First-principles data

In the lab, Al (Fm-3m) at ambient pressure shows a volume of 16.60 Å³/atom (diffraction).
Q: What does r2SCAN give for Al (space group Fm-3m, #225) (at a pressure of 2.5 GPa)?
A: The volume is 15.5 Å³/atom.

Q: What does SCAN give for AlYO3 (space group P3m1) (remark: without LO-TO splitting)?
A: The highest zone-center phonon frequency is 769 cm-1.

Q: What does PET-OMat-S (machine-learned potential) give for Ga3NP2 (space group I-4m2, #119) (+1.5% equibiaxial strain in (001))?
A: The volume is 17.8 Å³/atom.

Q: What does PET-OMAD-S (machine-learned potential) give for K3Li5S4 (space group P-43m, #215)?
A: The volume is 22.6 Å³/atom.